{"formula": "magnesium zinc oxide (MgZn4O5)", "sg": "#160", "case": "at 10 GPa", "xc": "DFT-PBEsol", "volume [Å³ per atom]": 11.1}
{"formula": "Gd2S3-type Sc2O3", "xc": "DFT-PBE", "volume [Å³ per atom]": 10.6, "expt.": "Sc2O3 (Ia-3): volume 11.96 Å³/atom (diffraction)"}
{"formula": "wurtzite CdTe", "xc": "DFT (r2SCAN)", "volume [Å³ per atom]": 35.3, "expt.": "CdTe (F-43m): volume 34.01 Å³/atom (diffraction)"}
{"formula": "manganese copper phosphide (MnCuP)", "sg": "#62", "xc": "DFT (LDA)", "volume [Å³ per atom]": 10.9}
{"formula": "Nb-Ru compound NbRu", "sg": "#166", "xc": "DFT-PBEsol", "volume [Å³ per atom]": 15.4, "expt.": "NbRu (P4/mmm): volume 15.21 Å³/atom (diffraction)"}
{"formula": "Al-Ag compound AlAg", "sg": "#12", "case": "(100) in-plane biaxial strain of -0.5%", "xc": "EAM (force field)", "volume [Å³ per atom]": 16.6, "expt.": "unstrained AlAg (R-3m): volume 17.18 Å³/atom (diffraction)"}
{"formula": "orthorhombic perovskite TaNaO3", "sg": "#62", "case": "at 4 GPa", "xc": "PET-OMAD-S+D3(BJ) (machine-learned potential)", "volume [Å³ per atom]": 11.2, "expt.": "TaNaO3 (Pnma) at ambient pressure: volume 12.54 Å³/atom (diffraction)"}
{"formula": "zirconium titanium nitride (ZrTiN2)", "sg": "#10", "case": "uniaxial strain ε = +1.2% along [001]", "xc": "DFT (r2SCAN)", "volume [Å³ per atom]": 10.9}